Computed values

Formula; Symmetry; System; Method; Theoretical band gap [eV]; measured
PtCo3Pd; Imm2; on the lattice of FeCo3Pd; HISS; 0.00; -
Zr4N2O5; I4cm; +2% biaxial strain in the (110) plane; DFT (r2SCAN); 2.71; -
LiBi₄Ta₃O₁₄; #15; -; WC; 3.24; band gap 3.5 eV (UV-visible spectra)
sulvanite-type Cu₃NbTe₄; #215; -; SCAN; 0.00; -